First-principles data

| Formula | Symmetry | Case | Functional | Remark | Result | lab value |
|---|---|---|---|---|---|---|
| cubic SiCl₄ | I4̄3m, cubic | - | DFT-LDA | - | harmonic average of the effective mass of holes over crystal directions 1.695 m₀ | - |
| tetragonal indium gallium aluminum antimonide (InGa₂AlSb₄) | I4̄, tetragonal | - | MACE-MPA-0 (machine-learned potential) | - | heat of formation -0.2 eV/atom | - |
| LaRhPdSbAs | P4/nmm | -4.5% biaxial strain in the (001) plane, other dimensions held | DFT (r2SCAN) | doubtful | average DOS within approximately ±0.2 eV of the Fermi level 0.348 states/eV per atom; E(ε) − E(0) 80.53 meV atom⁻¹ | - |
| Cd2Zr3O8 | C2/m | +0.5% biaxial strain in the (010) plane | hybrid DFT (HSE06) | - | lattice constant a 10.75 angstrom; length of lattice vector b 6.418 angstrom; c lattice constant 5.556 angstrom; mass density 5.582 g/cm³; average distance from each atom to its closest neighbor 2.100 angstrom; minimum distance from O to its nearest neighbors 2.049 angstrom | - |
| tetragonal gold nickel vanadium sulfide (AuNi₂VS₄) | P4̄2m, tetragonal | - | DFT (r2SCAN) | - | magnetic moment 0.2 μ_B/atom | - |
| tetragonal Au-Co-Sn compound Au₂CoSn | P4/mmm, tetragonal | - | DFT (r2SCAN) | doubtful: it relaxed to a cell whose proportions differ from the given one's by over 8% | heat of formation 0.2 eV/atom | - |
| K3AlF6 | Fm-3m | +1% biaxial strain in the (001) plane | DFT (r2SCAN) | - | calculated energy gap 7.3 eV | - |
| tetragonal La₄Cu₄O₄SSe₃ | P4mm, tetragonal | uniaxially strained by +1.6% along [110] | DFT (PBEsol) | - | effective mass of electrons 0.54 m₀ | - |
| Ca2UCdO6 | Fm-3m | - | DFT (PBEsol) | without LO-TO splitting | highest phonon wavenumber at q = 0 (without LO–TO splitting) 813 cm^-1 | - |
| ScAuAg | I4mm | - | TM | - | heat of formation -0.5 eV/atom | - |
| monoclinic GeSi₁₃ | Cm, monoclinic | at 1 GPa | DFT-LDA | doubtful | effective mass of electrons 0.25 m₀ | - |
| hexagonal lanthanum copper oxide (LaCuO₂) | P6₃/mmc, hexagonal | - | DFT (PBEsol) | - | incompressibility 111 GPa | LaCuO2 (delafossite, rhombohedral, R-3m): bulk modulus 154 GPa (powder, high-pressure XRD) |
| chromium bismuth sulfide (CrBiS₄) | - | 2D form | DFT (PBEsol) | - | vacuum work function 6.2 eV | - |
| tetragonal Fe-Pt-Ni compound Fe₂PtNi₉ | P4/mmm, tetragonal | - | DFT-LDA | - | atomic volume 11 Å³/atom | - |
| CaFeSi2 | Cmcm | on the lattice of CaFeGe2 | DFT (r2SCAN) | - | average DOS within approximately ±0.2 eV of the Fermi level 0.500 states/eV per atom; largest on-site spin moment 2.376 Bohr magnetons | - |
| tetragonal lead zirconium titanium oxide (Pb₂ZrTiO₆) | P4/mmm, tetragonal | - | TASK | doubtful | effective mass of electrons 0.87 m₀ | - |
| Ca4SiGeO8 | Cmmm | - | vdW-DF2 | - | calculated energy gap 4.0 eV | - |
| triclinic niobium oxide (Nb₂O₅) | P1̄, triclinic | at 4 GPa | r²SCAN+D3(BJ) | - | atomic volume 12 Å³/atom | Nb2O5 (C2/c) at ambient pressure: volume 11.91 Å³/atom (diffraction) |
| orthorhombic C₄H₁₁NO₂Te | Pmn2₁, orthorhombic | - | r²SCAN+D3(BJ) | - | effective mass of electrons 0.94 m₀ | - |
| SrCaP4 | C2 | - | DFT (r2SCAN) | - | lattice constant a 6.776 angstrom; length of lattice vector b 5.496 angstrom; c lattice constant 7.564 angstrom; mass density 3.097 g/cm³; average distance from each atom to its closest neighbor 2.437 angstrom; conventional-cell β 106.7 degrees | - |
| rhombohedral Ag-Zn-In compound Ag₂Zn₃In₃ | R32, rhombohedral | constrained to the Ag₂Zn₃Al₃ lattice | DFT (PBEsol) | - | average DOS within approximately ±0.2 eV of the Fermi level 0.143 states/eV per atom | - |
| tetragonal V-Cr-Sn compound VCr₅Sn₂ | P4̄m2, tetragonal | - | DFT (r2SCAN) | - | average DOS within approximately ±0.2 eV of the Fermi level 0.852 states/eV per atom | - |
| monoclinic scandium tungsten nitride (ScWN₃) | C2/m, monoclinic | - | DFT (PBEsol) | - | atomic volume 13 Å³/atom | - |
| monoclinic zirconium platinum sulfide (ZrPtS₄) | P2/c, monoclinic | - | MACE-MPA-0+D3(BJ) (machine-learned potential) | - | total energy with respect to the P2/m-ordered phase -16.78 meV atom⁻¹ | - |
| tetragonal Hf-Zr-Zn compound HfZr₄Zn | P4/mmm, tetragonal | +1.5% (100) biaxial strain | DFT (r2SCAN) | - | atomic volume 22 Å³/atom | - |
| orthorhombic copper manganese oxide (Cu₃MnO₄) | Cmmm, orthorhombic | - | optB86b-vdW | - | average DOS within approximately ±0.4 eV of the Fermi level 0.651 states/eV per atom; spin polarization near the Fermi level -25.47 %; largest on-site spin moment 2.558 Bohr magnetons | - |
| tetragonal Ba-In-Pb compound BaIn₆Pb₂ | P4/mmm, tetragonal | - | optPBE-vdW | - | atomic volume 32 Å³/atom | - |
| monoclinic V-Co compound V₃Co₇ | C2/m, monoclinic | -1% (100) biaxial strain | PET-OMAD-S (machine-learned potential) | - | E(ε) − E(0) 3.197 meV atom⁻¹; average in-plane stress (σxx + σyy)/2 (tensile > 0) -4.878 GPa | - |
| orthorhombic Pr₅P₄S | Immm, orthorhombic | - | PET-OMat-S (machine-learned potential) | - | lowest zone-centre optic mode frequency (negative when imaginary) 70.32 cm^-1 | - |
| orthorhombic Bi₃Sb₂Se | Immm, orthorhombic | - | hybrid DFT (HSE06) | - | incompressibility 59 GPa | - |
| triclinic C₁₆H₄I₄N₄ | P1̄, triclinic | at 1.5 GPa | rVV10 | doubtful | effective mass of electrons 2.81 m₀ | - |
| orthorhombic strontium lead oxide (SrPbO₃) | Imma, orthorhombic | constrained to the SrPtO₃ lattice | BLYP | - | calculated energy gap 0.9 eV | unstrained SrPbO3 (Pnma): band gap 1.76 eV (optical) |